Within r²SCAN, HfTiN2 [P4/mmm] (+1.6% uniaxial strain along [110]) (remark: without LO-TO splitting) is found to have a highest phonon wavenumber at q = 0 (without LO–TO splitting) of 573 cm-1.
ordered CdS0.75Se0.25 [P3m1] was studied in GGA-PBE (remark: without LO-TO splitting), where its highest phonon wavenumber at q = 0 (without LO–TO splitting) equals 279 cm-1.
Within DFT-LDA, ordered Hg0.5Zn0.5Se [P3m1] (cell parameters taken from HgZnS2) (remark: without LO-TO splitting) is found to have a highest phonon wavenumber at q = 0 (without LO–TO splitting) of 278 cm-1.
Within GGA-PBEsol, HfZr2TiO8 [I-42m] (-3% biaxial strain in the (110) plane, other dimensions held) (remark: without LO-TO splitting) is found to have a highest phonon wavenumber at q = 0 (without LO–TO splitting) of 761 cm-1.
Within SevenNet-l3i5 (machine-learned potential), Fe3CoPtNi [P4mm] (remark: without LO-TO splitting) is found to have a highest phonon wavenumber at q = 0 (without LO–TO splitting) of 310 cm-1.
NbTa2TiO8 [C2/m] was studied in PET-OMat-S (machine-learned potential) (remark: without LO-TO splitting), where its highest phonon wavenumber at q = 0 (without LO–TO splitting) equals 653 cm-1.
Co2PbCO [Fmmm] was studied in PET-OMat-S (machine-learned potential) (remark: doubtful: it relaxed to a cell whose proportions differ from the given one's by over 8%; without LO-TO splitting), where its highest phonon wavenumber at q = 0 (without LO–TO splitting) equals 851 cm-1.
Within PET-OMat-S (machine-learned potential), ordered GeS0.5Te0.5 [Pm] (ε_biax = +0.8% in the (001) plane) (remark: without LO-TO splitting) is found to have a highest phonon wavenumber at q = 0 (without LO–TO splitting) of 259 cm-1.
Within GGA-PBEsol, ordered In0.5Al0.5P0.5Sb0.5 [Pmm2] (remark: without LO-TO splitting) is found to have a highest phonon wavenumber at q = 0 (without LO–TO splitting) of 366 cm-1.
Sc2In2GaN5 [Imm2] was studied in SevenNet-0 (machine-learned potential) (remark: without LO-TO splitting), where its highest phonon wavenumber at q = 0 (without LO–TO splitting) equals 548 cm-1.
Within PET-OMat-S (machine-learned potential), MnMgO2 [R-3m] (remark: not the ground state; without LO-TO splitting) is found to have a highest phonon wavenumber at q = 0 (without LO–TO splitting) of 510 cm-1.
α-cobalt metal [P6_3/mmc] (ε_biax = +1.2% in the (0001) plane) was studied in r²SCAN (remark: doubtful: the result may have an error that comes from the set-up or the analysis; without LO-TO splitting), where its highest phonon wavenumber at q = 0 (without LO–TO splitting) equals 121 cm-1.
CuAu-ordered GaAlAs2 [P-4m2] (+2% uniaxial strain along [001]) was studied in RPBE+D3 (remark: without LO-TO splitting), where its highest phonon wavenumber at q = 0 (without LO–TO splitting) equals 367 cm-1.
Within GGA-PBEsol, zinc-blende ZnS [F-43m] (remark: without LO-TO splitting) is found to have a highest phonon wavenumber at q = 0 (without LO–TO splitting) of 281 cm-1. Experimentally, it has a highest zone-centre phonon of 277.5 cm⁻¹ (16 K, Raman scattering).
Within PET-MAD-S 1.6 (machine-learned potential), Mg3Cd4SeTe6 [R3m] (remark: without LO-TO splitting) is found to have a highest phonon wavenumber at q = 0 (without LO–TO splitting) of 287 cm-1.
Within SevenNet-0 (machine-learned potential), TaTiBa2O6 [P4/mmm] (remark: without LO-TO splitting) is found to have a highest phonon wavenumber at q = 0 (without LO–TO splitting) of 472 cm-1.